With BEEF-vdW, we obtain for a neutral vacant Sc site (Vac$_{\mathrm{Sc}}$) (4-fold site) in Sc$_3$Si$_2$ in P4/mbm (30 atoms/cell) a density of states within about 0.4 eV of the Fermi level of 0.899 states/eV per atom.
With r²SCAN, we obtain for an Al-on-Ga substitution (Al$_{\mathrm{Ga}}$) (next to 4 Co and 4 Fe) in FeCo$_3$Ga$_4$ in P4/mmm (x_Al = 12.5%) (remark: doubtful: the cells may be in different spin or electronic states, so their differences needn't come from the stated change) a density of states within about 0.4 eV of the Fermi level of 0.455 states/eV per atom, a spin polarisation near the Fermi level of -23.82 %, a net spin moment of the cell of 2.728 μB and a largest spin moment on one atom of 2.236 μB.
With GGA-PBEsol, we obtain for Ag$_2$PdCoF$_6$ (110) in P$\bar{1}$ (thickness t = 6.4 Å) a surface energy of 0.6 J/m².
With r²SCAN, we obtain for an As-on-Se substitution (As$_{\mathrm{Se}}$) (next to 3 Ba, 1 Ca and 2 Sn) in Ba$_2$CaSnSe$_4$ in P2/m (on 1 of 16 sublattice sites) a net spin moment of the cell of 1 μB and a largest spin moment on one atom of 0.185 μB.
With LDA, we obtain for Ir$_2$Pt$_2$Ni$_3$ in C2/m a density of states within about 0.4 eV of the Fermi level of 1.573 states/eV per atom, a spin polarisation near the Fermi level of -12.27 % and a largest spin moment on one atom of 0.515 μB.
With GGA-PBEsol, we obtain for Sc$_3$AuAl$_2$ (110) in P4/mmm (thickness t = 12.0 Å) a surface energy of 1.4 J/m².
Calculations on a neutral Ir vacancy in Y2IrNi in Fm-3m (32-atom cell, from the pure elements) with PET-OMat-S (machine-learned potential) yield a formation energy of 2.0 eV.
With SevenNet-0 (machine-learned potential), we obtain for a neutral vacant Ba site (Vac$_{\mathrm{Ba}}$) (site 2 of 2) in Ba$_3$Ti$_2$SnO$_9$ in P$\bar{3}$m1 (30-atom supercell, elemental reference states) a formation energy of 8.3 eV.
Calculations on Sc$_2$TiNbGe$_2$ in P$\bar{4}$m2 with r²SCAN yield a volume of 19 Å³ per atom.
Calculations on neutral antisite Ti on the Al sublattice (Ti$_{\mathrm{Al}}$) in TiCoAl in Cmcm (36 atoms/cell) with HSE06 yield a density of states within about 0.4 eV of the Fermi level of 0.405 states/eV per atom.
Calculations on ordered Si$_{0.5}$Ge$_{0.5}$O$_2$ (010) in Cmmm (thickness t = 12.3 Å) with HSE06@PBE yield a calculated band gap of 4.2 eV.
Calculations on ordered CdSe$_{0.4}$Te$_{0.6}$ (100) in Imm2 (thickness t = 4.5 Å) with r²SCAN yield a calculated smallest direct gap of 2.342 eV.
With WC, we obtain for Ir$_3$RhP$_8$ in P1 (remark: doubtful: it includes the strain energy of another functional's geometry) an energy of mixing from RhP2 and IrP2 in the P21/c structure of -0.592 meV/atom.
With LDA, we obtain for a sheet of InCrS$_3$ in Cmc2$_1$ (2L) an ionization potential of 6.1 eV.
With PET-OMat-S (machine-learned potential), we obtain for a Sc-on-Pt substitution (Sc$_{\mathrm{Pt}}$) in L10 CoPt in P4/mmm (on 1 of 16 sublattice sites) a substitution energy of -1.0 eV.
Calculations on CuInAl$_4$O$_8$ in F$\bar{4}$3m with r²SCAN yield a calculated widest gap near the Fermi level of 1.247 eV and a calculated gap between filled and empty levels of 0.233 eV.
Calculations on a neutral native Ga interstitial (Ga$_{\mathrm{i}}$) in Sr$_2$MnGaO$_5$ in Ima2 (36-atom supercell, elemental reference states) with r²SCAN yield a formation energy of 2.3 eV.
Calculations on the (110) surface of chalcopyrite GaAlAs2 in I-42d (10.0 Å film) with HSE06 yield a surface energy of 0.8 J/m².
With GGA-PBEsol, we obtain for the (001) surface of YPdGa in Pnma (15.0 Å film) a surface energy of 1.6 J/m².
Experiment gives Cu2O (Pn-3m) an ionisation energy of 5.15 eV (photoemission threshold). With r²SCAN+D3(BJ)-ATM, we obtain for Cu$_2$O (101) in P4$_3$2$_1$2 (thickness t = 10.5 Å) (remark: doubtful: the cells may differ in a second way, such as a distortion that only some of them made, so their differences needn't come from the stated change) an ionization potential of 5.0 eV.
In experiments on Ba2Ag2CoO2Se2 (I4/mmm), the ordered moment is 3.97 μB (for Co, 5 K, powder neutron diffraction). With LDA, we obtain for Ba$_2$Ag$_2$CoO$_2$Se$_2$ in I4/mmm a density of states within about 0.2 eV of the Fermi level of 0.506 states/eV per atom, a spin polarisation near the Fermi level of -82.40 % and a largest spin moment on one atom of 1.949 μB.
Experiment gives CdO (Fm-3m) an optical gap of 2.29 eV (polycrystal, direct, Burstein-shifted, electron concentration 0.9 to 1.6e20 cm-3, photocurrent quantum yield spectra). Calculations on CdO (101) in I4/mcm (thickness t = 8.0 Å) with N12-SX yield a calculated band gap of 1.8 eV.
Calculations on an I-on-S substitution (I$_{\mathrm{S}}$) (site 3 of 8) in ordered Cd$_{0.625}$Hg$_{0.375}$S in P3m1 (on 1 of 24 sublattice sites) with LDA (remark: doubtful: it includes the strain energy of another functional's geometry) yield a substitution energy of 0.4 eV.
With HISS+SOC, we obtain for CsI$_2$Br (001) in Pnma (thickness t = 14.5 Å) an electron affinity of 3.6 eV.
With HSE06, we obtain for Ag$_2$GeS$_2$Se in Cmc2$_1$ a calculated band gap of 1.6 eV.
Calculations on Ag$_4$Zn$_2$Ga$_5$ in C2/m with MACE-MPA-0 (machine-learned potential) yield a formation energy of 0.0 eV per atom.
Calculations on an Au-on-Ti substitution (Au$_{\mathrm{Ti}}$) in Ti$_3$Al in P6$_3$/mmc (on 1 of 18 sublattice sites) with r²SCAN yield a calculated gap between filled and empty levels of 0.000 eV.
With r²SCAN, we obtain for Mg$_4$Pt$_2$InAl in P$\bar{6}$m2 a density of states within about 0.2 eV of the Fermi level of 0.318 states/eV per atom.
With HSE06+D3(BJ), we obtain for a sheet of YPSe4 in P-1 (2 layers) a calculated smallest direct gap of 2.163 eV.
With r²SCAN, we obtain for PuSi (001) in Pnma (thickness t = 8.4 Å) a density of states within about 0.2 eV of the Fermi level of 0.956 states/eV per atom, a spin polarisation near the Fermi level of 72.07 % and a largest spin moment on one atom of 5.564 μB.
With LDA, we obtain for the (001) surface of Y2Te3 in Fddd (12.9 Å film) (remark: doubtful: it includes the strain energy of another functional's geometry) a surface energy of 0.5 J/m².
With HSE06, we obtain for BaCaFeN$_2$ in C2/m (remark: not the ground state; doubtful: it includes the strain energy of another functional's geometry) a formation energy of -0.5 eV per atom.